First-principles data

GGA-PBE run on Ni₂Co₃Fe₂ in I4mm, No. 107 finished: total magnetic moment per atom = 1.60 Bohr magnetons per atom
GGA-PBE run on L12-ordered Fe₃Pt finished: total magnetic moment per atom = 2.10 Bohr magnetons per atom; vs experimental value: saturation moment per atom = 2.24 μB (Cu3Au type, 0 K, ordered state)
r²SCAN run on PtFeF4 in I4/mcm finished: total magnetic moment per atom = 0.00 Bohr magnetons per atom
GGA-PBEsol run on Mn₂OS in P6̄m2, No. 187, at 10 GPa finished: total magnetic moment per atom = 1.15 Bohr magnetons per atom
PBE+U run on K2CaCo2F8 in R-3m finished: total magnetic moment per atom = 0.46 Bohr magnetons per atom
GGA-PBE run on SnNiMn₂ in Ama2, No. 40 finished: total magnetic moment per atom = 1.19 Bohr magnetons per atom; vs experimental value: SnNiMn2 (alloy, Fm-3m): saturation moment per atom = 0.7 μB (3 K, SQUID M(H) extrapolated from 7 T to zero field)
GGA-PBEsol run on perovskite-type Mn₄C in Pm3̄m, No. 221, -3% biaxial strain in the (111) plane (remark: doubtful) finished: total magnetic moment per atom = 0.03 Bohr magnetons per atom
r²SCAN run on LiCrF5 in P21/c finished: total magnetic moment per atom = 0.00 Bohr magnetons per atom
PBE+U run on MnSe₂O₆ in P2₁/c, No. 14 finished: total magnetic moment per atom = 0.33 Bohr magnetons per atom
GGA-PBEsol run on NiFe₇B₄ in Amm2, No. 38 finished: total magnetic moment per atom = 1.09 Bohr magnetons per atom
r²SCAN run on Nd₂O₂Se in P3̄m1, No. 164, +2% biaxial strain in the (0001) plane, other dimensions held finished: total magnetic moment per atom = 1.20 Bohr magnetons per atom
DFT-LDA run on B2 TiAu in Pm-3m finished: total magnetic moment per atom = 0.06 Bohr magnetons per atom
vdW-DF run on BaNiF4 in Cmc21, -0.75% uniaxial strain along [100] finished: total magnetic moment per atom = 0.33 Bohr magnetons per atom
GGA-PBE run on FeCoPdNi in Pmmm finished: total magnetic moment per atom = 1.40 Bohr magnetons per atom; vs experimental value: Fe0.25Co0.25Ni0.25Pd0.25 (alloy, Fm-3m): saturation moment per atom = 1.478 μB (magnetization isotherm at 50 K)
HSE run on lacunar spinel GaV₄S₈ in F4̄3m, No. 216 finished: total magnetic moment per atom = 0.38 Bohr magnetons per atom; vs experimental value: saturation moment per atom = 0.062 μB
DFT-LDA run on Cr₄C₃N in Pm3̄m, No. 221 (remark: not the ground state) finished: total magnetic moment per atom = 0.52 Bohr magnetons per atom